Computed values

PBEsol run on Cd5Se2Te3 [#119] finished: ΔEf = -0.44 eV/atom
LAK run on Pb2GeSiO8 [#115] (remark: doubtful: it includes the strain energy of another functional's geometry) finished: ΔEf = -1.30 eV/atom
r2SCAN run on Sc5YN6 [C2/m] finished: ΔEf = -2.15 eV/atom
WC run on Mg2HfZrO6 [#123] finished: ΔEf = -2.72 eV/atom
PBE+D3(BJ) run on InGaSeTe [#156] finished: ΔEf = -0.37 eV/atom
SevenNet-0 (machine-learned potential) run on GeHfO4 [#164], P3m1-ordered, unlike-pair fraction 38% finished: ΔEf = -2.43 eV/atom
PBE run on CoPd [#25], in the ferromagnetic phase (remark: doubtful: it includes the strain energy of another functional's geometry) finished: ΔEf = 0.09 eV/atom
PBEsol run on MgZnO2 [Cm] finished: ΔEf = -2.10 eV/atom
SCAN run on CdMnSe2 [R3m] (remark: doubtful: it includes the strain energy of another functional's geometry) finished: ΔEf = -0.75 eV/atom
optB88-vdW run on BaSr2Hf3O9 [#123] (remark: doubtful: it includes the strain energy of another functional's geometry) finished: ΔEf = -3.76 eV/atom
PBEsol run on Pb2BiNbO6 [#25] finished: ΔEf = -1.71 eV/atom
PBE run on Tm2CoB2 [#62] finished: ΔEf = -0.21 eV/atom
r2SCAN run on TiSb [#194], wurtzite starting geometry finished: ΔEf = -0.20 eV/atom [measured: formation enthalpy = -126.6 kJ/mol (powder, 298 K, high-temperature direct synthesis calorimetry)]
PET-MAD-S 1.6 (machine-learned potential) run on SnReS2Se2 [#10] (remark: doubtful: it includes the strain energy of another functional's geometry) finished: ΔEf = -0.28 eV/atom
PET-MAD-S 1.6 (machine-learned potential) run on La2CdSe4 [I-42d] finished: ΔEf = -1.82 eV/atom
PBE run on Li8SnO6 [#148] (remark: doubtful: it includes the strain energy of another functional's geometry) finished: ΔEf = -1.84 eV/atom
LAK run on AlGa3P4 [#160] (remark: doubtful: it includes the strain energy of another functional's geometry) finished: ΔEf = -0.62 eV/atom
r2SCAN run on Hf2Ti3VN6 [#8] finished: ΔEf = -1.79 eV/atom
SevenNet-l3i5+D3(BJ) (machine-learned potential) run on BaCaZrTiO6 [F-43m] finished: ΔEf = -3.19 eV/atom
PET-OMat-S (machine-learned potential) run on Ti2Ru4AgAl3 [P4mm] finished: ΔEf = -0.60 eV/atom
PBE run on Lu2V3Cu9P7 [#6] finished: ΔEf = -0.48 eV/atom
PBE run on CrMnO3 [#148] finished: ΔEf = -1.77 eV/atom
PBE run on Mo3RuCo2Si3 [P3m1] finished: ΔEf = -0.09 eV/atom
LDA run on L12-ordered Fe3Au finished: ΔEf = 0.19 eV/atom
PET-OMat-S+D3(BJ) (machine-learned potential) run on Cu2ZnSnSe4 [I-42m] finished: ΔEf = -0.34 eV/atom [measured: Cu2ZnSnSe4 (I-4): formation enthalpy = -392 kJ/mol (calorimetry of direct synthesis from the elements)]
r2SCAN run on Ru2GeSi [#26] (remark: doubtful: it includes the strain energy of another functional's geometry) finished: ΔEf = -0.37 eV/atom
revPBE run on Ga3AsBi2 [#156] finished: ΔEf = -0.09 eV/atom
PET-OMat-S (machine-learned potential) run on TaNbVSi6 [P2] finished: ΔEf = -0.48 eV/atom
PET-OMat-S (machine-learned potential) run on Zn7Mg [#187] finished: ΔEf = -0.02 eV/atom
optB88-vdW run on Hf3V2S2Se8 [#156] (remark: doubtful: it includes the strain energy of another functional's geometry) finished: ΔEf = -1.13 eV/atom
PBE+D2 run on SbBN2 [#156] (remark: doubtful: it includes the strain energy of another functional's geometry) finished: ΔEf = 0.44 eV/atom
PET-OMat-S (machine-learned potential) run on Nb5As6 [#193] finished: ΔEf = -0.36 eV/atom